Computed values

## PtCo7 (space group Fm-3m, cubic)
r²SCAN results
site magnetic moment (max.): 2.04 μB
saturation magnetic polarisation Js: 1.74 T
absolute spin polarisation at the Fermi level: 68 %
energy of the lowest non-ferromagnetic order relative to the ferromagnetic state: 128 meV per magnetic atom

## AlFe3Zr2 (space group R-3m, rhombohedral)
revTPSS results
site magnetic moment (max.): 1.63 μB
saturation magnetic polarisation Js: 0.50 T
absolute spin polarisation at the Fermi level: 13 %
energy of the lowest non-ferromagnetic order relative to the ferromagnetic state: 12 meV per magnetic atom

## Ba4RuSi (space group P4/nmm)
r²SCAN results
site magnetic moment (max.): 0.06 μB
saturation magnetic polarisation Js: 0.00 T
absolute spin polarisation at the Fermi level: 0.00 %
energy of the lowest non-ferromagnetic order relative to the ferromagnetic state: -12 meV per magnetic atom

## tetragonal Cu3YBa2O6 (space group P4/mmm, tetragonal)
r2SCAN+U results
site magnetic moment (max.): 0.59 μB
saturation magnetic polarisation Js: 0.00 T
energy of the lowest non-ferromagnetic order relative to the ferromagnetic state: -173 meV per magnetic atom
observed: ordered moment 0.66 μB (powder, for Cu, neutron diffraction)